Computed values

[HISS+SOC] BiSbTe₃ in P2/m, under an applied pressure of 1 GPa (remark: doubtful: the k-points may have missed a band edge, or a crossing of bands): theoretical minimum direct band gap = 0.447 eV
[r2SCAN] Be₄ZrTi in Immm, ε_biax = -1% in the (001) plane: maximum first-shell Ti–neighbour separation r_max = 3.036 Å, out-of-plane strain ε_⊥ for the (001) orientation = 0.464 %
[LDA] MgCu4S3Te2 in R3m: mean atomic volume = 20.3 A^3/atom
[PBEsol+D3] P₃O₄Br in P4/mmm: mean atomic volume = 12.0 A^3/atom
[HSE06] L21 FeCo₂Ge, under uniaxial strain of -1.2% in the [110] direction: theoretical band gap E_g = 0.00 eV
[HSE06] K₂SeCl₄ in I4/mmm: formation energy = -1.31 eV/atom
[PET-OMat-S (machine-learned potential)] VPd in P4/mmm: bulk modulus K = 183 GPa
[PBEsol] InAlN2 in P3m1: mean atomic volume = 12.9 A^3/atom
[HISS] FeSi in Pm-3m: theoretical band gap E_g = 0.00 eV; vs expt.: FeSi (P213): band gap = 0.06 eV (electrical transport)
[N12] rubidium aluminate (RbAlO₂) in I4̄2d: theoretical band gap E_g = 4.22 eV
[PBEsol] Nb₇Pt in I4/mmm: elastic stiffness coefficient c33 = 309.2 GPa, elastic stiffness coefficient c44 = 66.75 GPa, VRH Poisson's ratio = 0.345, longitudinal sound speed in the polycrystalline material = 5.367 km s⁻¹, polycrystalline shear wave velocity = 2.613 km s⁻¹, Debye temperature from elastic wave velocities = 339.2 K
[r2SCAN] Cu3Au-type ZnPt₃: frequency of the lowest Γ-point optical mode (negative values denote imaginary frequencies) = 107.5 1/cm
[HSE06] Sc₂CuAl in P4/mmm: theoretical band gap E_g = 0.00 eV
[HSE06] PdPt₂Bi₂ in R3̄m, ε_biax = +2% in the (0001) plane: DOS near E_F (about ±0.2 eV) = 0.348 states/eV per atom, strain energy = 8.797 meV atom⁻¹, average of the two in-plane principal stresses (tension taken as positive) = 3.282 GPa
[rev-vdW-DF2] Ta₆MoW₃ in Amm2: DOS near E_F (about ±0.2 eV) = 0.839 states/eV per atom
[PBEsol] TiIrCdAl in F4̄3m: bulk modulus K = 172 GPa
[r2SCAN] barium stannate (BaSnO₃) in R3̄: static dielectric constant = 12.5; vs expt.: BaSnO3 (perovskite, Pm-3m): static permittivity = 20 (ceramic)
[PBEsol] BaLaNi₂As₂ in P3̄m1: bulk modulus K = 85 GPa
[LDA] L10 VPt, ε_biax = +4.5% in the (100) plane (remark: without LO-TO splitting): highest optical phonon frequency at Γ = 170 1/cm
[mBEEF] L12 Pt₃Al, under uniaxial strain of -2.25% in the [111] direction: mean atomic volume = 14.0 A^3/atom
[HSE06] SnSi₃ in Imm2: theoretical band gap E_g = 0.69 eV
[HSE06] SrPtZn in P6̄m2 (remark: doubtful: it includes the strain energy of another functional's geometry): formation energy = -0.74 eV/atom
[LDA] InGaScAsS3 in Cm: formation energy = -0.81 eV/atom
[r2SCAN+rVV10] FeC₂N₂S₂ in C2/m (remark: not the ground state): mean nearest-neighbour distance of S = 1.641 Å
[Hartree-Fock] potassium nitrite (KNO₂) in Imm2: mean atomic volume = 19.9 A^3/atom; vs expt.: KNO2 (Cm): volume = 18.41 Å³/atom (diffraction)
[MACE-MPA-0 (machine-learned potential)] AgIrS₂ in R3̄m: frequency of the lowest Γ-point optical mode (negative values denote imaginary frequencies) = 45.26 1/cm
[PBEsol] Hf₂RuRh in P4/mmm (remark: without LO-TO splitting): highest optical phonon frequency at Γ = 188 1/cm
[PBEsol] MgHgSi₂As₄ in I4̄ (remark: without LO-TO splitting): highest optical phonon frequency at Γ = 383 1/cm
[PET-MAD-S 1.6 (machine-learned potential)] RbNaTeI6 in P312 (remark: doubtful: it relaxed to a cell whose proportions differ from the given one's by over 8%): bulk modulus K = 9 GPa
[r2SCAN] MnCu4In in F-43m, +2% uniaxial strain along [110]: mean atomic volume = 13.9 A^3/atom
[SevenNet-l3i5+D3(BJ) (machine-learned potential)] Ca₂CdBr₆ in C2/m: formation energy = -1.88 eV/atom
[PBEsol] HfTaNb2C2 in P3m1: DOS near E_F (about ±0.2 eV) = 0.680 states/eV per atom, direction-averaged Drude plasma frequency = 3.095 eV, ω_p (basal plane) = 3.152 eV, ħω_p,c = 2.979 eV, directionally averaged resistivity–mean free path product = 15.71 10⁻¹⁶ Ω m², product of resistivity and electron mean free path in the ab plane = 15.45 10⁻¹⁶ Ω m²